Calculated properties

* In₃AlGa₂S₃Se₃ (Cm): PET-OMat-S+D3(BJ) (machine-learned potential) bulk modulus B0 30 GPa
* FeB-type YNi, (001)-oriented surface, 10.8 Å film: DFT-PBE vacuum work function 3.11 eV
* TaVO5 (P2/m): DFT-PBEsol cell volume per atom 15.7 Å³/atom [measured: TaVO5 (Pnma): volume 16.19 Å³/atom (diffraction)]
* eta2-AlCu (C2/m), (100)-oriented surface, 18.7 Å film: DFT-PBEsol surface energy per unit area 1.57 J m-2
* Mn2FeCo5 (I4/mmm): MEAM (force field) G_VRH 45.98 GPa, E_VRH 127.9 GPa, maximum zone-centre phonon frequency ω_max of the modelled cell 314.0 cm^-1, νH 0.390, isotropic aggregate VP 5.511 km s⁻¹, S-wave velocity of the polycrystalline material 2.337 km s⁻¹
* NiFe (P2/m), (001)-oriented surface, 22.6 Å film: DFT-PBE net spin moment 1.65 Bohr magnetons per atom
* hcp rhodium, neutral hydrogen interstitial defect (Hᵢ), 36-atom cell: DFT (LDA) electronic DOS in a window of about ±0.4 eV centered on the Fermi energy 1.667 states/eV per atom
* Co (Fm-3m), (311) surface, 13.8 Å film: DFT-PBE (remark: doubtful) DOS at EF 1.163 states/eV per atom
* HfO₂ (hafnium oxide) (Pca2₁), (100)-oriented surface, 5.2 Å film: DFT-PBEsol (remark: doubtful: the cells may differ in a second way, such as a distortion that only some of them made, so their differences needn't come from the stated change) ionisation energy 7.42 eV
* Ba₂PdO₃ (Immm): DFT-PBE cell volume per atom 18.1 Å³/atom [measured: volume 17.39 Å³/atom (diffraction)]
* Bi₂Sb₄Se₃Te₆ (C2/m), sheet, 1 layer: DFT (r2SCAN) E_vac − E_CBM 4.23 eV
* ScBiSb₂Te₆ (Cm): rVV10 calculated VBM–CBM gap 0.57 eV
* Au₄N₃BrCl₂ (C2): DFT-PBE (remark: doubtful: the cell and its end members may not have kept one structure) E_mix (ref. Au₄N₃Cl₃ and Au₄N₃Br₃, both C2) -6.922 meV per atom
* SnGe₃Si₂N₈ (R3m), neutral missing germanium atom (VGe), 28-atom cell, from the pure elements: DFT (LDA) (remark: doubtful: it includes the strain energy of another functional's geometry) E_f 7.80 eV
* cotunnite-type calcium fluoride: HSE06@PBE calculated VBM–CBM gap 10.08 eV [measured: CaF2 (Fm-3m): band gap 12.0 eV (298 K)]
* Rh₂Al₉, (001) film, about 9 Å thick, with Ni for the outermost Al: DFT-PBEsol vacuum work function 4.55 eV
* ordered AlAs₀.₇₅Sb₀.₂₅ (Pmm2), bismuth on the antimony site (BiSb), 1 in 4: DFT (r2SCAN) calculated largest eigenvalue gap in the neighborhood of the Fermi level 1.027 eV, calculated electronic gap between occupied and empty levels 1.027 eV
* ordered Sn₀.₅Si₀.₅C (P4̄m2): LAK maximum zone-centre phonon frequency ω_max of the modelled cell 740.3 cm^-1, E_mix (ref. SiC and SnC, both F4̄3m) 139.5 meV per atom
* Cd₂HgZn₂S₅ (R3m), (112̄0)-oriented surface, 4.0 Å film: HSE03 ionisation energy 6.44 eV
* MgHg₂S₃ (P3m1), (112̄0)-oriented surface, 6.2 Å film: HSE06@PBE calculated VBM–CBM gap 2.34 eV
* ordered TaW₁.₅Mo₀.₅ (Cmm2), (010)-oriented surface, 6.8 Å film: DFT-PBEsol surface energy per unit area 3.24 J m-2
* ZnAl₂ (P3̄m1), neutral missing zinc atom (VZn), 24-atom cell: DFT-PBEsol average displacement of first-nearest-neighbor atoms away from the defect site -0.041 Å, maximum host-atom displacement 0.088 Å
* PtNi₃Al₄ (Cmmm), (100)-oriented surface, 11.6 Å film: DFT-PBEsol ⟨dNN⟩ 2.468 Å, vertical distance between the film's topmost and bottommost nuclei 11.39 Å, shortest interatomic contact 2.422 Å
* gamma-TiCu (P4/nmm), (001) surface, 5.8 Å film: DFT-PBEsol DOS at EF 2.626 states/eV per atom